Calculations on NiRuMoW (Pmm2) with PBEsol yield a bulk modulus of 294 GPa.
With r2SCAN, we obtain for Ca₄LiP₃N₆ (Im3̄m) an average volume per atom of 14.7 Å³ per atom.
Calculations on Au₃Zn (Pm3̄m) with HSEsol yield a theoretical band gap Eg of 0.00 eV.
With HSE06, we obtain for Zn₃PdNi₂Sc₆ (Cmmm) a theoretical band gap Eg of 0.00 eV.
Calculations on HfZr₃N₄ (Pmm2) with SevenNet-0 (machine-learned potential) yield a wavenumber of the lowest-lying optical phonon at the Brillouin zone centre (negative if imaginary) of 121.6 cm^-1.
With LDA, we obtain for Rh2Sb (Fm-3m) an average volume per atom of 17.4 Å³ per atom. Measurements on Rh2Sb (Pnma) find a volume of 15.89 Å³/atom (diffraction).
With r2SCAN, we obtain for Al₄Ag (I4/mmm) (remark: doubtful) a D(E) averaged from about 0.2 eV below to about 0.2 eV above EF of 0.304 states/eV per atom.
With HSE06, we obtain for Ga₄In₃P₄As₃ (R3m) (lattice fixed to that of In₃Al₄P₄As₃) a theoretical band gap Eg of 0.78 eV.
With r2SCANh, we obtain for Mg₄CsP₂As (P4/mmm) an average volume per atom of 25.9 Å³ per atom.
Calculations on AlSb₂O₄Br (P4/mmm) with HSE06 yield a theoretical band gap Eg of 2.34 eV.
Calculations on AlCuPt (P3̄m1) with EAM (force field) yield an average volume per atom of 13.5 Å³ per atom.
With LDA, we obtain for GaInAsSb (Pmm2) an average volume per atom of 27.7 Å³ per atom.